First-principles data

Calculations on Ba2CaWO6 (R-3) with r²SCAN yield a maximum phonon frequency ω_max at the Gamma point (no NAC) of 830 1/cm, a position of the strongest Raman peak between 700 and 1400 cm⁻¹ of 830 1/cm, an absolute Raman efficiency of the dominant line in the 700–1400 cm⁻¹ window of 142.6 10⁻⁹ per cm and steradian, a differential Raman cross-section per unit volume summed over all non-LO lines between 700 and 1400 cm⁻¹ of 142.6 10⁻⁹ per cm and steradian and a fraction of the full spectrum's integrated Raman intensity due to the strongest line from 700 to 1400 cm⁻¹ of 28 %. Experimentally, Ba2CaWO6 (I4/m) has a highest zone-centre phonon of 834 cm⁻¹ (powder, Raman).
With r²SCAN, we obtain for Au5RbP2 (I4/mmm, no. 139) a maximum phonon frequency ω_max at the Gamma point (no NAC) of 423 1/cm and a lowest optical phonon frequency of -24 1/cm.
With r²SCAN, we obtain for PdRb2O2 (Immm, no. 71) a maximum phonon frequency ω_max at the Gamma point (no NAC) of 514 1/cm, a position of the strongest IR band of 429 1/cm, an IR intensity ratio I_max/ΣI of 68 %, an IIR of the most intense line of 1366 km/mol per formula unit and a summed intensity of all IR-active modes per unit volume of 21.22 km/mol per Å³.
With r²SCAN, we obtain for Co2H (Pn-3m, no. 224) a maximum phonon frequency ω_max at the Gamma point (no NAC) of 1521 1/cm, a lowest optical phonon frequency of 118 1/cm and a frequency of H vibrating in phase with its periodic images of 1478 1/cm.